Simulation summary

Crystal; Symmetry; Functional; Bulk modulus [GPa]; experimental value
rutile FeF2; -; PBE+U; 92; bulk modulus = 100 GPa
spinel-type K2HgC4N4; -; B3LYP; 15; -
VInO4-III; -; PET-MAD, Reuss's bound at 300 K, on a structure that the potential relaxed and DFT didn't; 80; bulk modulus = 69 GPa (powder, synchrotron X-ray diffraction in a diamond-anvil cell)
hexagonal TiB2; -; vdW-DF-cx; 259; bulk modulus = 246 GPa (ceramic, average over several tests, plate impact tests)
orthorhombic BeSiN2; Pna21, orthorhombic; r2SCAN+D4; 240; -
B2 NiAl; Pm-3m; HSEsol; 182; bulk modulus = 166 GPa
L12 AlZr3; -; OFR2; 104; -
WAl6Ca4O16; I-43m, cubic; BEEF-vdW; 80; WAl6Ca4O16 (sodalite type): bulk modulus = 59 GPa